DFT results

Calculations on orthorhombic FeOCl (space group Pmmn, orthorhombic) with BEEF-vdW yield a spin moment of Fe of 3.53 μB.
Calculations on ferruccite (NaBF4) (space group Cmcm) with HSEsol yield a calculated band gap of 10.41 eV.
Calculations on monoclinic MoO2 (space group P21/c) with revPBE+D3 yield a net magnetic moment of 0.00 μB/atom.
With DFT-HSE06, we obtain for orpiment (As2S3) (space group P2_1/c, monoclinic) (remark: it relaxed far from the starting structure) a formation energy of -0.15 eV/atom. Measurements on it find a formation enthalpy of -92 kJ/mol (with the value derived for the crystal, at 298 K, by fluorine combustion calorimetry).
With BLYP, we obtain for hexagonal Ni2P a net magnetic moment of 0.00 μB/atom.
With revTPSS, we obtain for NbN (space group Fm-3m) a volume of 10.7 Å³/atom. In the lab, it shows a volume of 10.52 Å³/atom (diffraction).
With revTPSS, we obtain for hexagonal BaMnO3 (space group P6_3mc, hexagonal) (remark: in its own antiferromagnetic order) a net magnetic moment of 0.00 μB/atom.
Calculations on monoclinic Tl3CuNb2Se12 (space group P2_1/c, monoclinic) with SCAN yield a lattice constant a of 9.679 Å, a lattice constant b of 13.513 Å, a lattice constant c of 17.041 Å and a cell angle β of 118.16 degrees.
Calculations on CsCl-type TiCo with revTPSS yield a lattice constant a of 2.955 Å. When it is measured, a = 2.995 Å (CsCl type).
With optB86b-vdW, we obtain for cementite (Fe3C) (space group Pnma, orthorhombic) a lattice constant a of 4.989 Å, a lattice constant b of 6.680 Å and a lattice constant c of 4.441 Å. In the lab, it shows a = 5.085, b = 6.736, c = 4.514 Å (4 K, diffraction, on the paper's own axes).
Calculations on β-NaFeO2-type ZnGeN2 with BEEF-vdW yield a volume of 11.9 Å³/atom. Measurements on it find a volume of 11.40 Å³/atom (diffraction).
Calculations on orthorhombic LaGaO3 (space group Pnma) with DFT-PBE yield a volume of 12.2 Å³/atom. In experiments on it, the volume is 11.78 Å³/atom (diffraction).
Calculations on CrB-type ScSi with optB88-vdW yield a formation energy of -0.82 eV/atom.
With PBE0, we obtain for Nb a net magnetic moment of 0.00 μB/atom.
Calculations on hexagonal BiTeCl (space group P6_3mc, hexagonal) (after r2SCAN+rVV10 structural relaxation) with B3LYP yield a calculated band gap of 2.19 eV. When it is measured, the band gap is 0.77 eV (an absorption edge that doping may raise slightly, at 5 K, by infrared transmission, on thin flakes).
With revPBE, we obtain for Li2SO4·H2O (space group P21) (remark: of the electrons alone, at long wavelengths) a refractive index of 1.47 and a birefringence of 0.0277. When Li2SO4·H2O (P21) is measured, the refractive index is 1.477 (powder, at 589 nm, middle principal value, grain immersion in white light) and the size of the birefringence is 0.024 (single crystal, at 1064 nm).